CaLi2 (I4/mmm) by GGA-PBE -> density of states within about 0.2 eV of the Fermi level 0.791 states/eV per atom, mean Fermi velocity 5.143 10⁵ m/s
TaW (Cmmm), (010) surface, 6.9 Å film by GGA-PBE -> density of states within about 0.2 eV of the Fermi level 0.873 states/eV per atom
MnPd₄Zn(010) slab (P2₁/m), 8.3 Å thin film by LDA (remark: not the ground state) -> density of states within about 0.2 eV of the Fermi level 0.356 states/eV per atom, largest spin moment on one atom 4.313 μB
Ti₂Ni₂In(100) slab (P4₂/mnm), 6.8 Å thin film by GGA-PBEsol -> density of states within about 0.2 eV of the Fermi level 1.103 states/eV per atom
NiSi(001) slab (Pmmn), 4.7 Å thin film by GGA-PBEsol (remark: doubtful) -> density of states within about 0.2 eV of the Fermi level 0.352 states/eV per atom
Ru₂GaAl(110) slab (P4/mmm), 4.2 Å thin film by WC -> density of states within about 0.2 eV of the Fermi level 1.591 states/eV per atom
1T-PtSe₂ (P-3m1) by LDA -> density of states within about 0.2 eV of the Fermi level 0.252 states/eV per atom
Al₂MnCu (P4/mmm) by WC -> density of states within about 0.2 eV of the Fermi level 0.404 states/eV per atom, mean Fermi velocity 4.488 10⁵ m/s, spin polarisation near the Fermi level -3.37 %, largest spin moment on one atom 2.222 μB
TiFe(110) slab (Pm-3m), 4.1 Å thin film by LDA -> density of states within about 0.2 eV of the Fermi level 1.395 states/eV per atom
B2 RuTi (Pm-3m) by BLYP -> density of states within about 0.2 eV of the Fermi level 0.296 states/eV per atom, mean Fermi velocity 6.560 10⁵ m/s
ReRu₃(0001) slab (P6₃/mmc), 6.5 Å thin film by GGA-PBE -> density of states within about 0.2 eV of the Fermi level 0.801 states/eV per atom
Au3Cu (P4/mmm) by GGA-PBEsol -> density of states within about 0.2 eV of the Fermi level 0.266 states/eV per atom, mean Fermi velocity 10.11 10⁵ m/s
NiAs-type CrSb(11-20) slab (P6₃/mmc), 5.9 Å thin film by GGA-PBE -> density of states within about 0.2 eV of the Fermi level 0.540 states/eV per atom, spin polarisation near the Fermi level 40.24 %, largest spin moment on one atom 3.884 μB
Heusler Ni₂MnIn by GGA-PBE -> density of states within about 0.2 eV of the Fermi level 0.691 states/eV per atom, mean Fermi velocity 4.627 10⁵ m/s, spin polarisation near the Fermi level -34.60 %, largest spin moment on one atom 3.465 μB; vs experimental value: ordered moment 3.7 μB (for Mn, 15 K, XMCD)
Hf₂Cd (I4/mmm) by r2SCAN+rVV10 -> density of states within about 0.2 eV of the Fermi level 0.637 states/eV per atom, mean Fermi velocity 3.522 10⁵ m/s
AlVTe₄ (P2/m), 2D form, 1-layer by LDA -> density of states within about 0.2 eV of the Fermi level 0.642 states/eV per atom, spin polarisation near the Fermi level 48.43 %
PdNiSi (P-62m), (10-10) surface, 21.2 Å film by r²SCAN -> density of states within about 0.2 eV of the Fermi level 0.267 states/eV per atom
Hf₃TiC₂N₂(110) slab (P4mm), 6.8 Å thin film by r²SCAN -> density of states within about 0.2 eV of the Fermi level 0.237 states/eV per atom
WSiC₂(11-20) slab (P3m1), 4.7 Å thin film by GGA-PBE -> density of states within about 0.2 eV of the Fermi level 0.433 states/eV per atom
C54 TiGe₂ (Fddd) by GGA-PBE -> density of states within about 0.2 eV of the Fermi level 0.355 states/eV per atom
RuO₂(001) slab (P4₂/mnm), 4.7 Å thin film by GGA-PBEsol -> density of states within about 0.2 eV of the Fermi level 0.746 states/eV per atom
W, (110)-cut slab, ~9 Å thick, outermost W replaced by In by LDA+SOC -> density of states within about 0.2 eV of the Fermi level 0.775 states/eV per atom
RbCd₄As₃ (R-3m) by GGA-PBE (remark: doubtful) -> density of states within about 0.2 eV of the Fermi level 0.028 states/eV per atom
MnP-type RuP by GGA-PBE -> density of states within about 0.2 eV of the Fermi level 0.522 states/eV per atom